{"compound": "Zr2MoC", "space_group": "P-6m2, hexagonal", "method": "BEEF-vdW", "formation enthalpy [eV per atom]": -0.23}
{"compound": "LaGaF6", "space_group": "Fm-3m", "method": "HSE06", "formation enthalpy [eV per atom]": -3.56}
{"compound": "SrPt2ZnCd", "space_group": "I-4m2", "method": "r²SCAN", "formation enthalpy [eV per atom]": -0.66}
{"compound": "CaInSCl", "space_group": "R3m, rhombohedral", "method": "LDA", "formation enthalpy [eV per atom]": -1.63}
{"compound": "ordered ZrSi0.5Ge0.5", "space_group": "Pmn21, orthorhombic", "method": "TM", "remark": "doubtful: it includes the strain energy of another functional's geometry", "formation enthalpy [eV per atom]": -1.02}
{"compound": "TaIr", "space_group": "P4/mmm", "method": "PET-OMat-S (machine-learned potential)", "formation enthalpy [eV per atom]": -0.59}
{"compound": "BaMgAg2In", "space_group": "I-4m2, tetragonal", "method": "PET-MAD-S 1.6 (machine-learned potential)", "formation enthalpy [eV per atom]": -0.32}
{"compound": "LaNiGa3", "space_group": "I4mm, tetragonal", "method": "r²SCAN", "formation enthalpy [eV per atom]": -0.67}
{"compound": "MgY2ScAs", "space_group": "P4/mmm", "method": "HSE06", "formation enthalpy [eV per atom]": -0.51}
{"compound": "Ta3MoAs4", "space_group": "C2, monoclinic", "method": "r²SCAN", "formation enthalpy [eV per atom]": -0.53}
{"compound": "CsSnSb", "space_group": "R3m, rhombohedral", "method": "LDA", "formation enthalpy [eV per atom]": -0.37}
{"compound": "CaPtTe", "space_group": "I41md", "method": "SCAN+rVV10", "formation enthalpy [eV per atom]": -1.15}
{"compound": "Mg3Ga2O6", "space_group": "R3m, rhombohedral", "method": "r²SCAN+rVV10", "remark": "doubtful: it includes the strain energy of another functional's geometry", "formation enthalpy [eV per atom]": -2.57}
{"compound": "ScAlGe", "space_group": "I4/mmm", "method": "PET-OMat-S (machine-learned potential)", "formation enthalpy [eV per atom]": -0.58}
{"compound": "Mo4Al3Pt", "space_group": "Cmm2, orthorhombic", "method": "PET-OMat-S (machine-learned potential)", "formation enthalpy [eV per atom]": -0.23}
{"compound": "cotunnite-type CaCl2", "space_group": "Pnma", "method": "r²SCAN+D3(BJ)-ATM", "remark": "doubtful: it includes the strain energy of another functional's geometry", "formation enthalpy [eV per atom]": -2.77, "expt.": "CaCl2 (hydrophilite, Pnnm): formation enthalpy -795.8 kJ/mol (298.15 K)"}
{"compound": "RbKPdBrCl3", "space_group": "Pm, monoclinic", "method": "r²SCAN", "formation enthalpy [eV per atom]": -1.59}
{"compound": "ZrVC", "space_group": "Cmmm, orthorhombic", "method": "r²SCAN-L", "remark": "doubtful: it includes the strain energy of another functional's geometry", "formation enthalpy [eV per atom]": -0.57}
{"compound": "In3Ga3SbAs5", "space_group": "Pmm2, orthorhombic", "method": "r²SCAN", "formation enthalpy [eV per atom]": -0.36}
{"compound": "rhombohedral potassium metaniobate", "method": "SevenNet-0 (machine-learned potential)", "formation enthalpy [eV per atom]": -2.48, "expt.": "KNbO3 (orthorhombic perovskite, Amm2): formation enthalpy -1336 kJ/mol (powder, 298 K, oxide melt solution calorimetry with thermochemical cycle)"}
{"compound": "Ba3In2O6", "space_group": "I4/mmm, tetragonal", "method": "r²SCAN", "formation enthalpy [eV per atom]": -2.41}
{"compound": "ordered LaSe1.5S0.5", "space_group": "Imm2, orthorhombic", "method": "LDA", "remark": "doubtful: it includes the strain energy of another functional's geometry", "formation enthalpy [eV per atom]": -1.70}
{"compound": "RbTlInNbTe4", "space_group": "I222", "method": "LDA", "remark": "doubtful: it includes the strain energy of another functional's geometry", "formation enthalpy [eV per atom]": -0.34}
{"compound": "Ta3Mo2", "space_group": "R-3m, rhombohedral", "method": "PET-OMat-S (machine-learned potential)", "formation enthalpy [eV per atom]": -0.16}
{"compound": "Zn5Hg2S6Se", "space_group": "Imm2, orthorhombic", "method": "r²SCAN", "formation enthalpy [eV per atom]": -0.75}
{"compound": "Ti2Cr", "space_group": "Cmcm, orthorhombic", "method": "GGA-PBEsol", "formation enthalpy [eV per atom]": 0.05}
{"compound": "Ba3HfTiSnO9", "space_group": "P3m1, trigonal", "method": "mBEEF", "formation enthalpy [eV per atom]": -3.18}
{"compound": "ZrTi2Pt3GeSi2", "space_group": "Cm, monoclinic", "method": "optB88-vdW", "remark": "doubtful: it includes the strain energy of another functional's geometry", "formation enthalpy [eV per atom]": -0.91}
{"compound": "TiVAl6", "space_group": "P4/mmm, tetragonal", "method": "HSE06", "formation enthalpy [eV per atom]": -0.39}
{"compound": "LaRuGe2", "space_group": "R-3m", "method": "GGA-PBEsol", "formation enthalpy [eV per atom]": -0.64}
{"compound": "ordered AgIn0.5Al0.5Te2", "space_group": "I-4, tetragonal", "method": "OFR2", "remark": "doubtful: it includes the strain energy of another functional's geometry", "formation enthalpy [eV per atom]": -0.34}
{"compound": "W2IrRu", "space_group": "P4/mmm, tetragonal", "method": "RPA@r²SCAN", "formation enthalpy [eV per atom]": -0.09}